HfPt2NiSi4 [Pm, No. 6], neutral Pt-site vacancy (V_Pt) (10-fold site), relative to the pure elements, supercell of 32 atoms | r²SCAN (remark: doubtful: the cell isn't fully relaxed) | energy of formation: 1.04 eV
Pt2SSe2Te [Pm, No. 6] | r²SCAN | near-Fermi-level density of states (DOS, window half-width ≈ 0.4 eV): 0.234 states/eV per atom
ZrNb4CrC6 [P2/m, No. 10] | GGA-PBEsol (remark: not the ground state) | near-Fermi-level density of states (DOS, window half-width ≈ 0.4 eV): 0.414 states/eV per atom | DOS spin polarization near EF: 13.06 % | largest single-site spin moment (m_max): 1.657 Bohr magnetons
PtAuPdCu3 [I4/mmm, No. 139] | DFT-LDA | computed bandgap energy: 0.00 eV
Na3CrH6 [R-3, No. 148], Zn at the Cr position (Zn_Cr), site fraction 1/7 | DFT-LDA (remark: doubtful: the moment doesn't fit the electron count, so bands are partly filled on this k-mesh) | net spin magnetisation per cell: 18.03 Bohr magnetons | largest single-site spin moment (m_max): 2.816 Bohr magnetons
Zr2Sn3PtSe6Te6 [Cm] | rVV10 | near-Fermi-level density of states (DOS, window half-width ≈ 0.4 eV): 0.294 states/eV per atom | E_mix (ref. ZrPt2Se3Te3 and ZrSn2Se3Te3, both P3m1): -16.61 meV atom⁻¹
BaNiGa2 [R-3m, No. 166] | r²SCAN | a: 4.171 angstrom | unit-cell parameter c: 18.03 angstrom | mass per unit volume: 6.151 g/cm³ | average nearest-neighbour interatomic distance: 2.713 angstrom | minimum distance between any two atoms: 2.466 angstrom
palladium silicide (Pd2Si) [P31m, No. 157], Bi at the Pd position (Bi_Pd) (4-fold site), site fraction 1/18 | HSE12 | near-Fermi-level density of states (DOS, window half-width ≈ 0.4 eV): 0.182 states/eV per atom
ZrOTe [P4/nmm] | HSE06+D3 | a: 3.626 angstrom | unit-cell parameter c: 9.029 angstrom | mass per unit volume: 6.571 g/cm³ | average nearest-neighbour interatomic distance: 2.465 angstrom | average nearest-neighbor distance around Te (CN = 12): 3.352 angstrom
Ru2NiB2 [P4/mbm, No. 127], neutral B-site vacancy (V_B), 40-atom supercell | r2SCAN+SOC | near-Fermi-level density of states (DOS, window half-width ≈ 0.4 eV): 0.626 states/eV per atom
Zn3Cd2S3Se2 [Immm] | GGA-PBEsol (remark: doubtful: the cell and its end members may not have kept one structure) | E_mix (ref. Cd5S3Se2 and Zn5S3Se2, both Immm): 29.42 meV atom⁻¹
YTiGe [I4/mmm, No. 139] | r2SCAN+rVV10 | net magnetization: 0.60 μ_B/atom
HfZr5N6 [P-6m2, No. 187], neutral Zr-site vacancy (V_Zr) (site 3 of 3), relative to the pure elements, supercell of 48 atoms | r2SCAN+D3(BJ)-ATM (remark: doubtful) | energy of formation: 4.49 eV
Ga7As5Sb2 [P1], neutral As-on-Sb antisite (site 2 of 2), 28-atom cell | evGW0@r2SCAN | computed widest band gap in the vicinity of the Fermi level: 1.004 eV | computed energy gap between occupied and unoccupied states: 1.004 eV
(100)-oriented Hg2ZnSTe2 surface [I-4m2, No. 119], 8.7 Å thick film | r²SCAN | surface formation energy: 0.20 J/m^2
AlB2-type yttrium disilicide, Na at the Si position (Na_Si), doped with 4.17% sodium | r²SCAN | near-Fermi-level density of states (DOS, window half-width ≈ 0.4 eV): 0.445 states/eV per atom
Ag2BiInS4 [Pmn2_1, No. 31], Sn at the In position (Sn_In), site fraction 1/4 | AM05 (remark: doubtful: the moment doesn't fit the electron count, so bands are partly filled on this k-mesh) | computed widest band gap in the vicinity of the Fermi level: 0.612 eV | computed energy gap between occupied and unoccupied states: 0.000 eV
MgCd3HgTe5 [Cm, No. 8] | r²SCAN | E_f: -0.58 eV per atom
Ga3Al5P8 [Amm2, No. 38], Si at the P position (Si_P) (site 5 of 6), site fraction 1/16 | GGA-PBEsol (remark: doubtful) | net spin magnetisation per cell: 0.118 Bohr magnetons | largest single-site spin moment (m_max): 0.025 Bohr magnetons
(100)-oriented AgPS surface [Pnma, No. 62], 17.7 Å thick film | r2SCAN+rVV10 | computed min. direct gap: 0.462 eV
TiPdGe [P-6m2], (11-20) surface, 4.3 Å film | r2SCAN+rVV10 | near-Fermi-level density of states (DOS, window half-width ≈ 0.2 eV): 0.938 states/eV per atom
TiFeCuAl [F-43m], neutral Cu-on-Ti antisite, 32-atom cell, from the pure elements | HSE (remark: doubtful: it includes the strain energy of another functional's geometry) | energy of formation: -6.26 eV
RaGaAs [P3m1, No. 156], neutral Ga-site vacancy (V_Ga), relative to the pure elements, supercell of 27 atoms | GGA-PBEsol (remark: doubtful) | energy of formation: 0.21 eV
MnCoFePt5Pd2Ni2 [Pm] | GGA-PBEsol | net magnetization: 0.94 μ_B/atom
CuGaSiO4 [I2_12_12_1, No. 24], neutral O-site vacancy (V_O) (next to 1 Ga and 1 Si), relative to the pure elements, supercell of 28 atoms | MS-PBEl (remark: doubtful: it includes the strain energy of another functional's geometry) | energy of formation: 3.12 eV
MAX-phase Mo2GaC | r²SCAN | a: 3.058 angstrom | unit-cell parameter c: 13.08 angstrom; vs observed: a = 3.01, c = 13.18 Å (powder)
(100)-oriented BaCuBSe3 surface [C2/m, No. 12], 5.1 Å thick film | rev-vdW-DF2 | VBM depth below vacuum: 4.07 eV
MoSi7C8 [I-4m2, No. 119], Ga at the Si position (Ga_Si) (site 2 of 2), site fraction 1/14 | HSE | near-Fermi-level density of states (DOS, window half-width ≈ 0.4 eV): 0.073 states/eV per atom | DOS spin polarization near EF: 99.98 % | net spin magnetisation per cell: 3 Bohr magnetons | largest single-site spin moment (m_max): 0.928 Bohr magnetons
FePtAu4 [C2/m] | r²SCAN | net magnetization: 0.57 μ_B/atom
(110)-oriented Rh2AgSi surface [P4/mmm, No. 123], 4.0 Å thick film | HSE (remark: doubtful: it includes the strain energy of another functional's geometry) | surface formation energy: 1.64 J/m^2
TaMo3Se6Te2 [P-6m2, No. 187] | optB88-vdW (remark: doubtful: it includes the strain energy of another functional's geometry) | E_f: -0.53 eV per atom
InGa5Se2S4 [Cm], sheet, 2 layers | rVV10 | me*: 0.17 m_0